NaAlAg2Cl6 [R3], at 6 GPa
functional: DFT-LDA
calculated direct band gap: 2.986 eV

Ga₂B₃N₅ [Cm], +1.5% biaxial strain in the (010) plane, other dimensions held
functional: GW (G0W0 from r2SCAN)
calculated band-gap energy: 4.10 eV

Ti-Pd compound TiPd₇ [Fm3̄m], at 3 GPa
functional: HSE06 hybrid DFT
density of states within about 0.2 eV of the Fermi energy: 0.458 states/eV per atom

BaAl₂Hf₂O₈ (barium aluminum hafnium oxide) [P3̄]
functional: r2SCAN meta-GGA
average volume per atom: 17.5 Å³/atom

Ag₇Zr₆F₃₁ (silver zirconium fluoride) [R3̄], +0.5% uniaxial strain along [11-20]
functional: r2SCAN meta-GGA
average volume per atom: 12.5 Å³/atom
observed: unstrained Ag7Zr6F31 (R-3): volume 12.61 Å³/atom (diffraction)

Co-Pd-Al compound Co₅PdAl₆ [Cmmm]
functional: r2SCAN meta-GGA
density of states within about 0.4 eV of the Fermi energy: 0.386 states/eV per atom
spin polarization ratio near the Fermi energy: 36.04 %
maximum local spin moment: 0.725 μB

Pu-Au-In compound Pu₂Au₂In [P4/mbm]
functional: DFT (PBEsol)
remark: not the ground state
c13: 77.41 GPa
c33: 102.6 GPa
c44: 45.39 GPa
maximum local spin moment: 4.988 μB
ν_VRH: 0.347
longitudinal wave velocity of the polycrystalline aggregate: 2.939 km s⁻¹

Cs2Cu2ZrTe4 [C222]
functional: MS1
calculated direct band gap: 1.853 eV

IrGa₂O₆ (iridium gallium oxide) [Pnnm]
functional: TM
calculated band-gap energy: 0.00 eV

Be₃HgSe₄ (beryllium mercury selenide) [P4̄3m]
functional: SevenNet-0 (machine-learned potential)
average volume per atom: 20.5 Å³/atom

NaAgZn₂F₆ (sodium silver zinc fluoride) [P4/mmm]
functional: r2SCAN meta-GGA
E_form: -2.35 eV atom⁻¹

Mo-Ir-Cu-Al compound MoIrCuAl₅ [P3m1]
functional: r2SCAN meta-GGA
average volume per atom: 15.1 Å³/atom

cobalt(II) oxide (CoO) [F4̄3m], spins up-up-down-down
functional: r2SCAN+SOC
calculated band-gap energy: 0.54 eV

In₃LiP₂Te₂ [P4̄m2]
functional: r2SCAN meta-GGA
E_form: -0.56 eV atom⁻¹

Sc-Hf-Ta-Co compound Sc₃Hf₂TaCo₆ [Cmmm]
functional: DFT (PBEsol)
average volume per atom: 14.8 Å³/atom

Co-Rh-Al compound CoRhAl [F4̄3m]
functional: PET-OMat-S (machine-learned potential)
remark: without LO-TO splitting
maximum zone-center phonon frequency (no LO-TO splitting): 283 cm^-1

Co-Au-Sn compound Co₉AuSn₂ [P3̄m1]
functional: DFT (PBEsol)
magnetization M: 1.04 μ_B/atom

Ga₄Al₃As₇ (gallium aluminum arsenide) [R3]
functional: DFT (PBEsol)
m_h* (harmonic average over directions): 0.147 m_e

Ti2Cu6B [Fm-3m], on the lattice of Ti2Ir6B
functional: BEEF-vdW
magnetization M: 0.39 μ_B/atom

Au2Al [P63/mmc]
functional: DFT-LDA
average volume per atom: 16.0 Å³/atom

W-Pt compound W₃Pt [Pm3̄n]
functional: r2SCAN meta-GGA
E_form: 0.03 eV atom⁻¹

Na₃PuO₄ (sodium plutonium oxide) [Fmmm], +2.4% biaxial strain in the (001) plane
functional: SOGGA
magnetization M: 0.38 μ_B/atom

CuAsN₂ [I4̄2d]
functional: M06-HF
calculated direct band gap: 9.499 eV

vanadium dioxide (VO₂) [Fmm2]
functional: DFT-LDA
remark: doubtful: the cell isn't fully relaxed
calculated band-gap energy: 0.00 eV
observed: VO2 (monoclinic, P21/c): optical gap 0.62 eV (semiconducting phase, just below the 340 K transition, optical measurements)

Li4Pd2GaAl [P-6m2]
functional: PET-OMat-S (machine-learned potential)
average volume per atom: 16.3 Å³/atom

KYO₂ (potassium yttrium oxide) [P6₃/mmc], at 10 GPa
functional: PET-OMat-S (machine-learned potential)
G_VRH: 62.58 GPa
Hill-averaged Young's modulus: 160.5 GPa
c11: 238.5 GPa
c12: 86.92 GPa
c13: 65.61 GPa
c33: 201.9 GPa

CaPdGe (calcium palladium germanide) [P2₁/c], on the lattice of CaPdSi
functional: HSE12s
calculated band-gap energy: 0.00 eV

Sn₅Ge₁₀Pb [P3m1], -1% biaxial strain in the (0001) plane
functional: optB88-vdW
density of states within about 0.4 eV of the Fermi energy: 0.125 states/eV per atom

36H-silicon carbide, +4.5% uniaxial strain along [0001], other dimensions held
functional: HSE06 hybrid DFT
average nearest-neighbour interatomic distance: 1.896 Å
shortest Si nearest-neighbour distance: 1.896 Å
longest Si–neighbour distance in the first coordination sphere: 1.961 Å

ScPtCuZn [F-43m]
functional: r2SCAN meta-GGA
average volume per atom: 15.3 Å³/atom

Na3LuCl6 [R-3]
functional: HSE06 hybrid DFT
calculated band-gap energy: 6.87 eV

Ti₂CdI₄ (titanium cadmium iodide) [C2/m]
functional: PET-OMat-S (machine-learned potential)
remark: doubtful: it relaxed to a cell whose proportions differ from the given one's by over 8%; without LO-TO splitting
maximum zone-center phonon frequency (no LO-TO splitting): 262 cm^-1